DFT results

Within WC, Ni2GeSi in P4/nmm (+3% biaxial strain in the (001) plane) is found to have a mean density of states in a window of roughly ±0.2 eV centred on EF of 0.322 states/eV per atom.
Mg6SnAl in P4/mmm (+1% biaxial strain in the (100) plane) was studied in SevenNet-0 (machine-learned potential), where its mean atomic volume equals 22.0 Å³ per atom.
Ga4N3P in R3m was studied in DFT-PBEsol, where its mean atomic volume equals 13.3 Å³ per atom.
PbHfO3 in P4mm was studied in DFT (LDA), where its theoretical direct gap Eg,dir equals 2.516 eV. In the lab, PbHfO3 (perovskite, Pbam) shows a band gap of 3.4 eV (optical measurement).
Sr4PBiO in I4mm was studied in PBE0, where its theoretical band-gap energy equals 2.39 eV.
Within rev-vdW-DF2, PdGeSe4 in P2/m is found to have a mean atomic volume of 22.1 Å³ per atom.
C12H10Br2CdN2O4 in P-1 (on the lattice of C12H10Cl2CdN2O4) was studied in r2SCAN+D3(BJ) (remark: doubtful), where its direction-averaged hole mass mh (harmonic mean) equals 1.150 m0.
Within M06-SX, Pb₆S₅Se in #12 (-1.6% [100] uniaxial strain) is found to have a theoretical direct gap Eg,dir of 0.900 eV.
C₂H₄N₄ in #14 (at p = 1.5 GPa) was studied in N12 (remark: doubtful), where its direction-averaged hole mass mh (harmonic mean) equals 7.596 m0.
ScIr₂Hf in #225 was studied in PET-OMat-S (machine-learned potential), where its E_form equals -0.98 eV/atom.
ZrMoW in #74 was studied in DFT-PBEsol, where its theoretical band-gap energy equals 0.00 eV.
Within WC, Zr5Te4 in I4/m (-4.5% biaxial strain in the (001) plane) is found to have a mean density of states in a window of roughly ±0.2 eV centred on EF of 0.594 states/eV per atom.